Cs2PbTa6Cl18 (R-3): theory against experiment

### Volume
| source | value | notes |
|---|---|---|
| measured | 24.98 Å³/atom | diffraction |
| r²SCAN | 25.85 Å³/atom | calculated |